Computed values

| Crystal | Space group | System | Theory | Remark | Result | experiment |
|---|---|---|---|---|---|---|
| SrYGaO4 | I4mm | at 8 GPa | PBE | - | lattice constant a 3.766 Å; lattice constant c 12.11 Å; density 6.002 g/cm³; mean distance to the nearest neighbour 2.049 Å; shortest distance from O to its first shell of neighbours 1.892 Å; longest distance from O to its first shell of neighbours 2.296 Å | - |
| bcc Ni | - | - | PBEsol | - | density of states within about 0.2 eV of the Fermi level 1.673 states/eV per atom; mean Fermi velocity 2.652 10⁵ m/s; spin polarisation near the Fermi level -62.44 %; largest spin moment on one atom 0.551 μB | Ni (Fm-3m): ordered moment 0.62 μB (for Ni, neutron scattering) |
| W3NbS5Se3 | P3m1 | - | rev-vdW-DF2 | - | formation energy -0.86 eV per atom | - |
| FeLa$_2$NaO$_6$ | #148 | - | SevenNet-l3i5 (machine-learned potential) | - | volume 13.0 Å³ per atom | - |
| Ba$_3$O$_9$SnTi$_2$ | #38 | +0.8% uniaxial strain along [001] | PBE | - | energy relative to the unstrained cell 0.368 meV/atom; uniaxial stress, positive in tension 1.405 GPa | - |
| WMoS4 | - | sheet, +2% uniaxial strain in its plane, at right angles to a shortest lattice vector, other dimensions held | PBEsol | doubtful | hole mass (harmonic mean over directions) 2.942 m_e | - |
| Pb3SiO | Pm-3m | - | SevenNet-l3i5 (machine-learned potential) | - | elastic constant C11 97.12 GPa; elastic constant C12 33.33 GPa; elastic constant C44 -1.48 GPa | - |
| Cd$_2$O$_6$SnTi | #146 | -2% biaxial strain in the (0001) plane | PBEsol | - | hole mass (harmonic mean over directions) 1.117 m_e; mean in-plane stress, positive in tension -6.261 GPa | - |